We ran DFT (r2SCAN) on Ge2Sn5Si (Cmm2) and found that its volume is 31.7 Å³/atom.
When TaSi3CGe3 (R3m) is calculated with MACE-MPA-0 (machine-learned potential), the volume is 19.0 Å³/atom.
We ran hybrid DFT (HSE06) on HfNiTi2Si4 (Pm) and found that its volume is 15.2 Å³/atom.
We ran PBEsol+D3 on BSi2As (I-42d) and found that its volume is 16.3 Å³/atom.
When Li3Tl (Fm-3m) (+1% biaxial strain in the (111) plane) is calculated with rev-vdW-DF2, the volume is 19.0 Å³/atom. Experimentally, unstrained Li3Tl (Fm-3m) has a volume of 18.55 Å³/atom (diffraction).
We ran DFT (PBEsol) on NaAlSe2 (C2/c) and found that its volume is 24.1 Å³/atom.
When MgPb2Se3 (P-3m1) (-1.2% biaxial strain in the (0001) plane) is calculated with DFT-LDA, the volume is 24.6 Å³/atom.
We ran DFT (r2SCAN) on MnP-type PtGe (Pnma) (+1.5% (001) biaxial strain) and found that its volume is 16.7 Å³/atom. Experiment gives unstrained PtGe (Pnma) a volume of 16.14 Å³/atom (diffraction).
When Cd3HgSb4As2P2 (Cm) is calculated with AM05, the volume is 23.7 Å³/atom.
When CsRbLi2Sn2S4 (Cm) is calculated with PBE0 (remark: doubtful: it relaxed to a cell whose proportions differ from the given one's by over 8%), the volume is 29.5 Å³/atom.
When Cd7Se3Te4 (R3m) is calculated with DFT (r2SCAN), the volume is 32.4 Å³/atom.
We ran MS0 on Cs2ZrI6 (Fm-3m) and found that its volume is 47.2 Å³/atom.
When paramontroseite VO2 (Pnma) (+2% (001) biaxial strain) is calculated with optPBE-vdW, the volume is 11.0 Å³/atom. As measured, unstrained VO2 (Pnma) has a volume of 11.21 Å³/atom (diffraction).
We ran DFT (r2SCAN) on Pt3Pd3Ge2Si (Amm2) and found that its volume is 14.9 Å³/atom.
We ran DFT (PBEsol) on Cu5Sb (C2/m) and found that its volume is 13.1 Å³/atom.
When MgAcGeBr (R-3m) (at 1.5 GPa) is calculated with HSE06+D3(BJ), the volume is 28.2 Å³/atom.